| Formula | Symmetry | Method | Remark | Result | measured |
|---|---|---|---|---|---|
| Ga$_{2}$Hf$_{4}$S | C2/m | PET-OMat-S (machine-learned potential) | - | compression modulus 127 GPa | - |
| AgTi | Imma | AM05 | doubtful: it includes the strain energy of another functional's geometry | formation energy from the elements 0.15 eV/atom | AgTi (P4/nmm): formation enthalpy = -3.199 kJ/mol (powder, direct synthesis calorimetry) |
| GaRh$_{3}$ | Fm-3m | WC | - | net magnetization 0.00 Bohr magnetons per atom | - |
| Au$_{2}$Bi$_{2}$Cu$_{3}$Ni | Amm2 | PBEsol | - | volume per atom 17.1 Å^3/atom | - |
| C$_{2}$GaV$_{3}$ | P6$_{3}$/mmc | HSE06 | - | mean density of states in a window of roughly ±0.4 eV centred on E$_{F}$ 0.342 states/eV per atom | - |
| cubic pyrochlore calcium pyrotantalate | - | HSE06 | - | computed lowest direct bandgap 3.769 eV | - |
| Y2SnC | P63/mmc | SevenNet-l3i5 (machine-learned potential) | - | G$_{Hill}$ 43.20 GPa; modulus of elasticity (Hill average) 110.8 GPa; C11 140.3 GPa; C12 66.18 GPa; C13 46.99 GPa; C33 160.1 GPa | - |
| CaPt4Ag | F-43m | PBEsol+SOC | doubtful | mean density of states in a window of roughly ±0.2 eV centred on E$_{F}$ 0.490 states/eV per atom | - |
| Co$_{2}$Cu$_{2}$Ru$_{3}$ | C2/m | MS1 | doubtful: it includes the strain energy of another functional's geometry | formation energy from the elements 0.19 eV/atom | - |
| HHgO | C2/m | rev-vdW-DF2 | - | average Hg-site bond length (3 nearest neighbors) 2.200 Å | - |
| Al$_{6}$GaN$_{8}$Sc | P3m1 | WC | - | volume per atom 11.1 Å^3/atom | - |
| Cs2NaZnF6 | Fm-3m | LDA | doubtful: the average over energy may be far from the value at the Fermi level itself, and can even change the other way | mean density of states in a window of roughly ±0.2 eV centred on E$_{F}$ 1.029 states/eV per atom | - |
| Fe6C3N2 | R-3m | MACE-MPA-0 (machine-learned potential) | doubtful: it relaxed to a cell whose proportions differ from the given one's by over 8% | volume per atom 9.4 Å^3/atom | - |
| Ag$_{3}$BrI$_{2}$ | Imm2 | r2SCAN | - | volume per atom 33.7 Å^3/atom | - |
| Cd$_{5}$S$_{3}$Se$_{2}$SnTe | Cm | PBEsol | - | formation energy from the elements -0.45 eV/atom | - |
| AuInPd | I4mm | PBEsol | - | volume per atom 17.2 Å^3/atom | - |